LiYbSi2O6 (#15) by the Hubbard-I limit (on PBEsol, with multiplets scaled to measurement) → lanthanide valence in the Hubbard-I approximation 3, CT energy (filled bands → 4f) 4.4 eV
EuMoO3N (Cc) by the Hubbard-I limit (on PBEsol, with multiplets scaled to measurement) → lanthanide valence in the Hubbard-I approximation 3, CT energy (filled bands → 4f) 2.6 eV
KEuTi2O6 (Cm) by the Hubbard-I limit (on PBEsol, with multiplets scaled to measurement) → lanthanide valence in the Hubbard-I approximation 3, CT energy (filled bands → 4f) 2.4 eV
YbP2O4Cl (#74) by the Hubbard-I limit (on PBEsol, with multiplets scaled to measurement) → lanthanide valence in the Hubbard-I approximation 3, CT energy (filled bands → 4f) 3.1 eV